DFT results

* HfTiSi (#129), under uniaxial strain of +0.8% in the [110] direction: r2SCAN+SOC density of states within about 0.2 eV of the Fermi level 0.791 states/eV per atom, energy relative to the unstrained cell 0.707 meV/atom, uniaxial stress, positive in tension 1.706 GPa
* V2In (#139): r2SCAN+rVV10 density of states within about 0.2 eV of the Fermi level 0.634 states/eV per atom, mean Fermi velocity 3.799 10⁵ m/s, Drude plasma energy (mean over directions) 4.190 eV, Drude plasma energy (in the basal plane) 4.913 eV, Drude plasma energy (along c) 2.096 eV, resistivity times mean free path, ρλ (mean over directions) 12.17 10⁻¹⁶ Ω m²
* AlB2-type chromium diboride (#191), biaxial ε∥ = +2.25%, (11-20) plane: SOGGA density of states within about 0.2 eV of the Fermi level 0.881 states/eV per atom, mean Fermi velocity 2.591 10⁵ m/s, spin polarisation near the Fermi level 57.74 %, largest spin moment on one atom 0.654 μB, energy relative to the unstrained cell 11.69 meV/atom, mean in-plane stress, positive in tension 10.77 GPa; vs measured: CrB2 (P6/mmm): ordered moment 0.5 μB (for Cr, in a cycloidal order, by neutron scattering, on a very thin sample)
* K3ZnF6 (#2), biaxial ε∥ = -3%, (001) plane: HSE03 (remark: doubtful: a missing or small moment may come from starting with too little spin, or none) density of states within about 0.2 eV of the Fermi level 0.589 states/eV per atom
* BaLaCu2Ge2 (#164): r2SCAN meta-GGA density of states within about 0.2 eV of the Fermi level 0.465 states/eV per atom, Drude plasma energy (mean over directions) 3.260 eV, Drude plasma energy (in the basal plane) 3.932 eV, Drude plasma energy (along c) 0.988 eV, resistivity times mean free path, ρλ (mean over directions) 25.27 10⁻¹⁶ Ω m², resistivity times mean free path, ρλ (in the basal plane) 17.66 10⁻¹⁶ Ω m²
* LiAgZn2 (#225): DFT (PBEsol) density of states within about 0.2 eV of the Fermi level 0.255 states/eV per atom, mean Fermi velocity 12.53 10⁵ m/s, Drude plasma energy (mean over directions) 8.622 eV, resistivity times mean free path, ρλ (mean over directions) 8.488 10⁻¹⁶ Ω m²
* Ru2Ir3Ag (#123): HSE06 hybrid DFT density of states within about 0.2 eV of the Fermi level 0.607 states/eV per atom, shear modulus (Hill average) 160.1 GPa, Young's modulus (Hill average) 403.6 GPa, elastic constant C11 638.1 GPa, elastic constant C12 99.98 GPa, elastic constant C13 174.7 GPa
* AuInSb (#129): HSE06 hybrid DFT density of states within about 0.2 eV of the Fermi level 0.332 states/eV per atom
* TaWNb2C4 (#25): HSE06 hybrid DFT density of states within about 0.2 eV of the Fermi level 0.463 states/eV per atom
* CuNi2Al3 (#123): WC density of states within about 0.2 eV of the Fermi level 0.318 states/eV per atom
* NiAlGa (#38), at the lattice parameters of NiZnGa: HSE12s (remark: doubtful: the k-mesh, or the interpolation on it, may be too coarse) density of states within about 0.2 eV of the Fermi level 0.322 states/eV per atom
* LaZnSi (#109): HSE06 hybrid DFT density of states within about 0.2 eV of the Fermi level 0.494 states/eV per atom